Computed values

## tetragonal CaY2GeC in P4/mmm
r2SCAN meta-GGA results
average volume per atom: 22.6 Å^3/atom

## La3Pt7B2 in R-3m
r2SCAN meta-GGA results
average volume per atom: 17.4 Å^3/atom

## orthorhombic sodium pentafluoroantimonate(III) (Na2SbF5) in P2_12_12_1
r2SCAN meta-GGA results
average volume per atom: 15.2 Å^3/atom

## monoclinic W2MoAl8 in C2/m
r2SCAN meta-GGA results
average volume per atom: 14.9 Å^3/atom

## orthorhombic LuSc2Pd4Si4 in Immm
r2SCAN meta-GGA results
average volume per atom: 16.4 Å^3/atom

## rhombohedral PdAu8Al6 in R-3
r2SCAN meta-GGA results
average volume per atom: 17.2 Å^3/atom

## trigonal Sr10(AsO4)6S in P-3
r2SCAN meta-GGA results
average volume per atom: 15.8 Å^3/atom

## hexagonal SrCdSn in P6_3mc
r2SCAN meta-GGA results
average volume per atom: 29.2 Å^3/atom

## tetragonal Ca2AgIn8 in P4/mmm
r2SCAN meta-GGA results
average volume per atom: 25.3 Å^3/atom

## BaNiIO6 in P312
r2SCAN meta-GGA results
average volume per atom: 14.6 Å^3/atom

## orthorhombic Ca2Mg3In5 in Ibam
r2SCAN meta-GGA results
average volume per atom: 26.6 Å^3/atom

## monoclinic Rh3AuGe4 in Pm
r2SCAN meta-GGA results
average volume per atom: 15.9 Å^3/atom

## monoclinic Ba2ZnGe in P2_1/m
r2SCAN meta-GGA results
average volume per atom: 34.8 Å^3/atom

## trigonal Cs2TmLuS4 in P-3m1
r2SCAN+rVV10 results
average volume per atom: 27.4 Å^3/atom

## triclinic C24H16Cl4I2N4O4Ru2 in P-1
r2SCAN+rVV10 results
average volume per atom: 13.3 Å^3/atom

## Ni(N2H5)2(SO4)2 in P-1
r2SCAN+U+rVV10 results
average volume per atom: 8.3 Å^3/atom
expt.: volume 8.51 Å³/atom (293 K, diffraction)

## rhombohedral Na2UI6 in R-3
r2SCAN+rVV10 results
average volume per atom: 39.6 Å^3/atom

## La2YBi3 in I4/mmm
r2SCAN+rVV10 results
average volume per atom: 34.7 Å^3/atom

## RuI2Br in Amm2
r2SCAN+rVV10 results
average volume per atom: 30.9 Å^3/atom

## tetragonal SrMnCuGe2 in I-4m2
r2SCAN meta-GGA results
average volume per atom: 19.4 Å^3/atom

## tetragonal Mn3Ga2Cr12Se24 in I-4m2
r2SCAN meta-GGA results
average volume per atom: 21.7 Å^3/atom

## KSr2TiCl8 in P2/m
r2SCAN+U+rVV10 results
average volume per atom: 29.4 Å^3/atom

## monoclinic Y2AtCl2 in C2/m
r2SCAN+rVV10 results
average volume per atom: 29.1 Å^3/atom

## orthorhombic LaGaN in Cmcm
r2SCAN meta-GGA results
average volume per atom: 18.3 Å^3/atom